DFT results

DFT (r2SCAN) run on SrLaAgTe3 (Pnma, no. 62) finished: average volume per atom = 33.5 Å^3/atom
DFT (r2SCAN) run on Ba4Ag3Si20 (R3c, no. 161) finished: average volume per atom = 21.4 Å^3/atom
DFT (r2SCAN) run on Ti4Al2C3 (R-3m, no. 166) finished: average volume per atom = 12.5 Å^3/atom
DFT (r2SCAN) run on Hf3Hg4B4 (P-3m1) finished: average volume per atom = 15.3 Å^3/atom
DFT (r2SCAN) run on Ca3MgBi2I2 (Cc) finished: average volume per atom = 35.3 Å^3/atom
DFT (r2SCAN) run on Ga2PBr3 (I-42d, no. 122) finished: average volume per atom = 28.0 Å^3/atom
r2SCAN+rVV10 run on CdBe4Te5 (I-4m2, no. 119) finished: average volume per atom = 24.6 Å^3/atom
vdW-DF-cx run on Mo4As3S8 (P-3) finished: average volume per atom = 19.8 Å^3/atom
DFT (r2SCAN) run on Hf3B3Sb2 (P-3m1, no. 164) finished: average volume per atom = 16.0 Å^3/atom
DFT (r2SCAN) run on AgSO4 (P21/m, no. 11) finished: average volume per atom = 13.2 Å^3/atom
DFT (r2SCAN) run on orthorhombic CuGeO3 finished: average volume per atom = 12.2 Å^3/atom; vs observed: volume 11.95 Å³/atom (diffraction)
r2SCAN+U run on MnSb2O6 (P321) finished: average volume per atom = 11.9 Å^3/atom; vs observed: volume 11.75 Å³/atom (diffraction)
r2SCAN+rVV10 run on Ac5AgS4 (P4/mmm, no. 123) finished: average volume per atom = 29.4 Å^3/atom
DFT (r2SCAN) run on Lu5Co6Ni5 (Imm2, no. 44) finished: average volume per atom = 14.4 Å^3/atom
hybrid DFT (HSE06) run on CuZn4AlS6 (C2, no. 5) finished: average volume per atom = 19.6 Å^3/atom
r2SCAN+rVV10 run on Mg4Rh7Sb6 (Im-3m) finished: average volume per atom = 17.9 Å^3/atom
r2SCAN+rVV10 run on K4SnS4 (P-421c, no. 114) finished: average volume per atom = 30.3 Å^3/atom
DFT (r2SCAN) run on orthorhombic NbO(PO4) (Pnma) finished: average volume per atom = 14.6 Å^3/atom; vs observed: volume 14.25 Å³/atom (diffraction)
r2SCAN+rVV10 run on Zn2Al (P-3m1, no. 164) finished: average volume per atom = 14.8 Å^3/atom
DFT (r2SCAN) run on half-Heusler MnIrSb (F-43m) finished: average volume per atom = 19.1 Å^3/atom
r2SCAN+rVV10 run on Ag3Al5S9 (P1, no. 1) finished: average volume per atom = 21.1 Å^3/atom
DFT (r2SCAN) run on Be2Sc2Al4O11 (C2/c, no. 15) finished: average volume per atom = 9.4 Å^3/atom
hybrid DFT (HSE06) run on SrNd2Co2ThO8 (P4/mmm, no. 123) finished: average volume per atom = 13.9 Å^3/atom
DFT (r2SCAN) run on Ba2Ca3Si2N6 (C2/m) finished: average volume per atom = 16.2 Å^3/atom